Simulation summary

Compound	Symmetry	Case	Functional	Remark	Ionization potential [eV]	experiment
ordered Hf₀.₅Ti₀.₅O₂ (010) surface	P2₁2₁2, No. 18	7.6 Å film	RPBE	-	6.3	-
ordered Cd₀.₅Zn₀.₅Se (112̄0) surface	P3m1, No. 156	6.1 Å film	DFT (LDA)	-	6.0	-
CaPbF₄ (010) surface	P2₁/m, No. 11	5.6 Å film	PBEsol+D3	-	6.2	-
Sb₂SSeTe	-	neutral Te-site vacancy (V_Te) (6-fold site) in a sheet, 20-atom cell	revPBE	doubtful	4.9	-
orthorhombic GeS	Pnma, No. 62	sheet, 4 layers	PBE0@PBE	-	5.6	GeS (orthorhombic (GeS-type, Pnma)): ionisation energy 5.7 eV (photoemission)
ordered Sn₀.₅Si₀.₅O₂ (010) surface	Cmmm, No. 65	6.4 Å film	PBE+D3(BJ)	-	7.5	-
FeSiO3	C2/c	(001) surface, 9.9 Å film	DFT (LDA)	-	5.3	-
ordered Bi₂S₁.₅Te₁.₅ (010) surface	Cm, No. 8	8.4 Å film	DFT (LDA)	-	4.8	-
In₂GaSb₂As (010) surface	Cm, No. 8	4.5 Å film	DFT-r2SCAN	-	5.1	-
ordered Ge₀.₅Si₀.₅O₂ (001) surface	P2₁, No. 4	21.4 Å film	optB88-vdW	-	8.3	-
In2Ga2AlSb5	R3m	(11-20) surface, 6.8 Å film	DFT-r2SCAN	-	4.9	-
PtPBr	P3m1, No. 156	sheet, 3 layers	optB88-vdW	doubtful	5.4	-